LuVNO (No. 123), +4.5% biaxial strain in the (001) plane by PBE0 → max. atomic spin moment ms 2.526 μB
CrVO4-type PVO₄, spins up-down-up-down by optPBE-vdW → max. atomic spin moment ms 1.819 μB, relative energy (FM start = 0) -31.82 meV per V atom [observed: PVO4 (Cmcm): ordered moment = 0.8 μB (for V, 2 K, neutron powder diffraction)]
VTiNbS₆ (No. 8), -2.25% uniaxial strain along [010] by HSE06+D3(BJ) → max. atomic spin moment ms 1.393 μB
LaCuF6 (R-3m) by LDA+U → max. atomic spin moment ms 1.148 μB
NaRuBiSbO6 (R3) by hybrid DFT (HSE06) → max. atomic spin moment ms 0.846 μB
MnTe (No. 194), -2% biaxial strain in the (0001) plane by hybrid DFT (HSE06) → max. atomic spin moment ms 4.291 μB [observed: MnTe (P63/mmc): ordered moment = 4.62 μB (for Mn, at 2 K, by neutron diffraction, on a single crystal)]
Ni₂CrTaO₆ (No. 146) by DFT (r2SCAN) → max. atomic spin moment ms 2.517 μB
C₁₀H₁₄FeN₄O₁₂ (No. 2), at 2 GPa by B1WC → max. atomic spin moment ms 3.701 μB
CdSrCrSnO₆ (No. 216) by r2SCAN+SOC → max. atomic spin moment ms 2.071 μB, maximum magnitude of the site-projected orbital moment 0.042 μB
Sr₃CdV₄O₁₂ (No. 123) by DFT (r2SCAN) → max. atomic spin moment ms 0.740 μB
Sr₂CrTaO₆ (No. 127), spins ferromagnetic by PBEsol+SOC → max. atomic spin moment ms 2.606 μB, maximum magnitude of the site-projected orbital moment 0.049 μB
α-NiMoO₄, +2.4% biaxial strain in the (100) plane, other dimensions held by DFT (r2SCAN) → max. atomic spin moment ms 1.679 μB, energy relative to the unstrained structure 13.61 meV atom⁻¹, half-trace of the in-plane stress tensor (compression negative) 7.011 GPa [observed: unstrained NiMoO4 (C2/m): ordered moment = 1.62 μB (for Ni, 1.5 K, neutron powder diffraction)]
VZrS₂Se₂ (No. 164), at 3 GPa by rev-vdW-DF2 → max. atomic spin moment ms 0.947 μB
C₄H₁₂CuN₂O₄ (No. 14), at 2 GPa by rVV10 → max. atomic spin moment ms 0.583 μB
Mn2As2O7 (C2/m), spins alternating (100) planes by DFT (r2SCAN) → max. atomic spin moment ms 4.550 μB, energy relative to the FM-initialized state -8.85 meV per Mn atom
Mo2Br7Cl (Cm) by DFT (r2SCAN) → max. atomic spin moment ms 0.796 μB
Cs2RbFeF6 (I4/m), spins alternating (001) planes by DFT (PBEsol) → max. atomic spin moment ms 3.911 μB, E − EFM (reference started ferromagnetic) 0.04 meV per Fe atom
TiVO₄ (No. 26), +1.5% biaxial strain in the (001) plane by MS2 → max. atomic spin moment ms 1.044 μB
cubic perovskite TlNiF₃ (No. 221), +2% biaxial strain in the (110) plane, other dimensions held by hybrid DFT (HSE06) (remark: doubtful: the result may have an error that comes from the set-up or the analysis) → max. atomic spin moment ms 1.808 μB
cubic perovskite KMnCl₃, -2% biaxial strain in the (111) plane by SCAN+rVV10 → max. atomic spin moment ms 4.455 μB [observed: unstrained KMnCl3 (orthorhombic, Pnma): ordered moment = 3.78 μB (for Mn, 1.4 K)]
Na₂MoF₆ (No. 162), +1.5% biaxial strain in the (10-10) plane by DFT (r2SCAN) → max. atomic spin moment ms 1.721 μB, energy relative to the unstrained structure -19.45 meV atom⁻¹, half-trace of the in-plane stress tensor (compression negative) 0.749 GPa
Rh₂MnIn (No. 123), spins up-up-down by AM05 → max. atomic spin moment ms 3.559 μB, energy relative to the solution from a ferromagnetic initial guess 28.23 meV per Mn atom
OsS₂I₁₂ (No. 12) by hybrid DFT (HSE06) (remark: doubtful: the result may have an error that comes from the set-up or the analysis) → max. atomic spin moment ms 1.433 μB
C₂₆H₁₂Br₄FeO₂S₁₂ (No. 15), -2% biaxial strain in the (001) plane by HSE06+D3(BJ) → max. atomic spin moment ms 3.986 μB
InRuO₃ (No. 62) by hybrid DFT (HSE06) → max. atomic spin moment ms 0.843 μB
Na6CrFeSi2C2O14 (Pm), +0.75% shear strain between [010] and [100] by MN12-SX (remark: not the ground state) → max. atomic spin moment ms 4.305 μB
CoZrO₃ (No. 148) by PBEsol+SOC → max. atomic spin moment ms 2.572 μB, maximum magnitude of the site-projected orbital moment 0.162 μB
BaVCl₆ (No. 148), spins up-up-down by DFT-LDA → max. atomic spin moment ms 0.981 μB, relative energy (FM start = 0) 45.17 meV per V atom
InCrO₂ (No. 12) by hybrid DFT (HSE06) → max. atomic spin moment ms 2.861 μB
MnVSe3 (P21/m), +2.25% biaxial strain in the (001) plane, other dimensions held by HSE12s → max. atomic spin moment ms 4.278 μB
Co₂CrGaO₆ (No. 146) by DFT (PBEsol) → max. atomic spin moment ms 2.532 μB, 50th-percentile optical transition energy 1.321 eV
Mg2MoInO6 (R3), +2% biaxial strain in the (0001) plane by SCAN → max. atomic spin moment ms 0.860 μB